First-principles data

C<sub>2</sub>ZnN<sub>2</sub> [I-42d], P = 4 GPa by HSE06+BSE -> binding energy of the first direct exciton 1.763 eV, refractive index at 589 nm including excitonic effects 1.746; vs lab value: C2ZnN2 (Pn-3m) at ambient pressure: refractive index = 1.47 (powder, at 589 nm, grain immersion in white light)
Mg₂DyIn₃ [#65] by PBEsol -> mass per unit volume 6.636 g/cc, average nearest-neighbour interatomic distance 3.131 Å, a 4.547 Å, lattice parameter b 13.83 Å, lattice parameter c 4.421 Å, average distance from the Dy site to its 12 nearest neighbors 3.229 Å
IrCu<sub>4</sub>Al<sub>5</sub> [P4/mmm] by PBEsol -> bulk modulus K 140 GPa
LuVO3 [Pnma], at 10 GPa by r2SCAN -> net spin moment 0.40 μB/atom
B<sub>2</sub>PAs [P3m1], (0001) plane strained biaxially by +2.4% by SCAN -> cell volume per atom 13.2 Å3/atom
CuAuNiSn<sub>2</sub> [P3m1] by PBEsol+DMFT -> largest long-lived d-shell local moment in the paramagnetic state 0.040 Bohr magnetons, instantaneous d-shell moment (maximum over sites) 0.938 Bohr magnetons, quasiparticle mass renormalization 1.104
SrTiN<sub>2</sub>O<sub>8</sub> [C2/c], (100) plane strained biaxially by -2.4% by CHGNet 0.3.0+D3(BJ) (machine-learned potential) -> E<sub>strain</sub> 6.032 meV atom⁻¹, mean in-plane normal stress in the tension-positive convention -3.734 GPa
MnPt<sub>2</sub>Ni<sub>3</sub> [Pmmm], P = 12 GPa by PET-OMat-S (machine-learned potential) -> cell volume per atom 11.8 Å3/atom
Sc<sub>6</sub>SiC [P2/m] by PBEsol -> cell volume per atom 21.2 Å3/atom
TaIr<sub>3</sub> [I4/mmm] by rev-vdW-DF2 -> density of states within about 0.2 eV of the Fermi energy 0.551 states/eV per atom
Ba<sub>2</sub>LaBiO<sub>6</sub> [C2/m] by WC -> calculated smallest direct gap 2.248 eV; vs lab value: optical gap = 1.77 eV (monoclinic double perovskite, powder, diffuse reflectance)
Ti<sub>2</sub>FeIr<sub>2</sub>CuGa<sub>2</sub> [P-4m2], (001) plane strained biaxially by -1.5%, remaining dimensions unchanged by r2SCAN -> calculated VBM–CBM gap 0.00 eV
Cu2InAlSSe3 [P1] by PET-OMAD-S (machine-learned potential) (remark: without LO-TO splitting) -> highest Γ-point phonon frequency 395 cm⁻¹
Fe<sub>4</sub>PtPd [F-43m] by r²SCAN+rVV10 -> density of states within about 0.2 eV of the Fermi energy 0.481 states/eV per atom, spin polarization ratio near the Fermi energy -53.21 %, highest spin moment of any atom 2.845 Bohr magnetons
BaPb<sub>2</sub>Hf<sub>3</sub>O<sub>9</sub> [Cmmm] by PBEsol (remark: doubtful) -> hole effective mass m<sub>h</sub>* harmonically averaged over directions 1.698 m₀
Lu<sub>2</sub>ScAlO<sub>6</sub> [C2/m], under uniaxial strain of +1.5% in the [010] direction by r2SCAN -> longest Lu–neighbour distance in the first coordination sphere 2.262 Å, strain averaged over the two transverse directions -0.342 %
RbOsOBr<sub>4</sub> [C2/m] by r²SCAN+D3(BJ) -> average distance from the Rb site to its 8 nearest neighbors 3.432 Å
ZrPdSi<sub>3</sub> [P2/m] by HSE03 -> density of states within about 0.2 eV of the Fermi energy 0.211 states/eV per atom
Sn<sub>3</sub>S<sub>2</sub>Se<sub>4</sub> [P3m1] by r²SCAN+D3(BJ) -> hole effective mass m<sub>h</sub>* harmonically averaged over directions 0.607 m₀
CaY2Au2AgIn3 [Cm] by BEEF-vdW -> density of states within about 0.4 eV of the Fermi energy 0.479 states/eV per atom
VPt<sub>2</sub>Al<sub>4</sub> [R-3m], under uniaxial strain of +3% in the [1-100] direction by PBEsol (remark: not the ground state) -> net spin moment 0.00 μB/atom
TiSiO4 [I-4m2] by MS0 -> calculated smallest direct gap 2.971 eV
Rb<sub>2</sub>TeO<sub>4</sub> [I4/mmm] by LMBJ -> calculated smallest direct gap 3.324 eV
NbMoS4 [R3m] by GFN1-xTB (tight binding) (remark: doubtful: it relaxed to a cell whose proportions differ from the given one's by over 8%) -> cell volume per atom 16.8 Å3/atom